B2 NiAl in Pm-3m / PET-OMAD-S (machine-learned potential) / volume per atom: 12 Å³/atom [expt.: volume 11.96 Å³/atom (diffraction)]
w-AlN, +2.4% uniaxial deformation along [1-100] / r²SCAN / volume per atom: 11 Å³/atom [expt.: unstrained AlN (P63mc): volume 10.43 Å³/atom (diffraction)]
wurtzite GaN in P6<sub>3</sub>mc, +1.6% (11-20) biaxial strain / Stillinger-Weber (force field) / volume per atom: 12 Å³/atom [expt.: unstrained GaN (P63mc): volume 11.52 Å³/atom (diffraction)]
BN in P-6m2, -1% (0001) biaxial strain / LDA / volume per atom: 8 Å³/atom [expt.: unstrained BN (F-43m): volume 5.91 Å³/atom (diffraction)]
sulvanite NbCu<sub>3</sub>Se<sub>4</sub> / PBE / volume per atom: 23 Å³/atom
hexagonal MoP / PET-OMAD-S (machine-learned potential) / volume per atom: 14 Å³/atom [expt.: volume 14.35 Å³/atom (diffraction)]
Co<sub>2</sub>RhTa in P4/mmm / PBEsol / volume per atom: 13 Å³/atom
C15 CaPt2 in Fd-3m / SevenNet-0 (machine-learned potential) / volume per atom: 19 Å³/atom
O3-ScNaO<sub>2</sub>, pressure: 8 GPa / LDA / volume per atom: 10 Å³/atom [expt.: ScNaO2 (R-3m) at ambient pressure: volume 11.77 Å³/atom (diffraction)]
Ti2NbCN2 in I4mm / PET-OMat-S (machine-learned potential) / volume per atom: 10 Å³/atom
ordered AlP<sub>0.5</sub>As<sub>0.5</sub> in R-3m / PET-OMat-S (machine-learned potential) / volume per atom: 17 Å³/atom
B1 MgSe / LDA / volume per atom: 20 Å³/atom
Ru<sub>3</sub>Rh in P-6m2 / r²SCAN / volume per atom: 14 Å³/atom
Hf<sub>3</sub>BPb in Pm-3m / r²SCAN / volume per atom: 19 Å³/atom
cubic SrF<sub>2</sub> in Fm-3m, -3.6% (001) biaxial strain / PBEsol / volume per atom: 15 Å³/atom [expt.: unstrained SrF2 (Fm-3m): volume 15.54 Å³/atom (diffraction)]
Heusler SnNi<sub>2</sub>Lu in Fm-3m / PBEsol / volume per atom: 16 Å³/atom [expt.: volume 15.97 Å³/atom (diffraction)]